* Cu3PSe4 (copper selenophosphate) (P-43m, #215), +0.5% biaxial strain in the (001) plane: SevenNet-l3i5 (machine-learned potential) (remark: without LO-TO splitting) highest phonon wavenumber at q = 0 (without LO–TO splitting) 271 cm⁻¹
* Mg2Ca4SSe5 (C2/m, #12): r2SCAN mh* (harmonic average over directions) 0.467 mₑ, maximum zone-centre phonon frequency ω_max of the modelled cell 281.8 cm⁻¹, enthalpy of mixing ΔH_mix from the C2/m end members Mg6SSe5 and Ca6SSe5 31.46 meV/atom
* Lu4Ba3O9 (R3, #146), +0.75% uniaxial strain along [1-100]: DD-r2SCANH calculated VBM–CBM gap 6.04 eV; vs measured: unstrained Lu4Ba3O9 (R3): band gap 5.64 eV (powder, diffuse reflectance)
* BiCa4Te2Br (I4/mmm, #139): r2SCAN mean electronic dielectric constant ε∞ 6.356, directionally averaged long-wavelength refractive index 2.521
* PdTiGe (F-43m, #216): PET-OMat-S (machine-learned potential) (remark: without LO-TO splitting) highest phonon wavenumber at q = 0 (without LO–TO splitting) 244 cm⁻¹
* SnCuAg2 (Imm2, #44): PBEsol unscreened plasma frequency along c 5.582 eV, ρ0λ averaged over transport directions 12.38 10⁻¹⁶ Ω m², in-plane ρλ product 11.02 10⁻¹⁶ Ω m², ρλ along the c-axis 16.40 10⁻¹⁶ Ω m², νH 0.392, polycrystalline longitudinal sound velocity 3.776 km/s
* Al2VHf (P4/mmm, #123): MACE-MPA-0 (machine-learned potential) cell volume per atom 16.3 A^3/atom
* NbCuO3 (C2/m, #12), -1% biaxial strain in the (001) plane: HSE06 (remark: without LO-TO splitting) highest phonon wavenumber at q = 0 (without LO–TO splitting) 925 cm⁻¹
* Br3F (Cmc2_1, #36), at 4 GPa: SCAN+rVV10 cell volume per atom 22.5 A^3/atom
* Al2AgNaS2Te2 (C2, #5): PET-OMAD-S (machine-learned potential) bulk modulus B 36 GPa
* Al5AsSb4 (R3m, #160), at 1.5 GPa: r2SCAN cell volume per atom 27.5 A^3/atom
* CaZrO3 (calcium zirconate) (R3c, #161): LMBJ mh* (harmonic average over directions) 3.073 mₑ